DFT results

formula, symmetry, case, functional, mean atomic volume [Å3/atom], measured
Cd2Mn3O8, No. 12, "biaxial ε∥ = -3%, (010) plane", LDA, 10.4, unstrained Cd2Mn3O8 (C2/m): volume = 11.22 Å³/atom (diffraction)
ScZn2Te3H, P-6m2, -, PBEsol, 19.9, -
natrophilite (MnNaO4P), -, -, PBE+U, 12.3, volume = 11.46 Å³/atom (diffraction)
fcc Ag, -, -, PBE, 18.0, volume = 16.87 Å³/atom (diffraction)